DFT results

crystal; symmetry; system; theory; result; experiment
Fe4Co5Ge3; Imm2; -; r²SCAN; "mass per unit volume 8.86 g/cc; decomposition energy (negative if stable) 4 meV atom⁻¹; E_coh per atom 4.67 eV atom⁻¹; D(E_F) 0.18 per eV per atom"; -
TaSiAs; #129; -; r²SCAN; atomic volume 16.1 Å³/atom; volume = 16.03 Å³/atom (diffraction)
HfNi4B4; #137; non-spin-polarized; r²SCAN; atomic volume 9.3 Å³/atom; -
2H-SnS2; #164; -; r2SCAN+rVV10; net magnetic moment μ 0.00 Bohr magnetons per atom; -
KAgF2; P4/mmm; -; r2SCAN+rVV10; net magnetic moment μ 0.00 Bohr magnetons per atom; -
Cs2AuI; #166; -; HSE06; atomic volume 54.9 Å³/atom; -
TaCo3; #139; -; r²SCAN; formation energy per atom -0.03 eV atom⁻¹; -
NaCaNi4As4; P4/mmm; -; r2SCAN+rVV10; net magnetic moment μ 0.00 Bohr magnetons per atom; -
MnFeRu6; #63; -; PBEsol; atomic volume 12.8 Å³/atom; -
AgBiO2; #12; -; r²SCAN; net magnetic moment μ 0.00 Bohr magnetons per atom; -
Rb2Na3TlO4; #11; -; r²SCAN; weight fraction released as O2 in the first step 2.4 %; -
Cr5O8; #2; -; r2SCAN+U; net magnetic moment μ 0.00 Bohr magnetons per atom; -
Na3TaSe4; #4; -; r2SCAN+rVV10; calculated energy band gap 2.42 eV; -
CeNi2; #227; -; PBE; "G 41.4 GPa; Young modulus 111 GPa"; -
KIF4; C2/m; -; PBE0; "calculated minimum direct band gap 4.94 eV; mass per unit volume 3.15 g/cc; decomposition energy (negative if stable) 24 meV atom⁻¹"; -
Mn2PN3; #1; -; r2SCAN+rVV10; net magnetic moment μ 0.00 Bohr magnetons per atom; -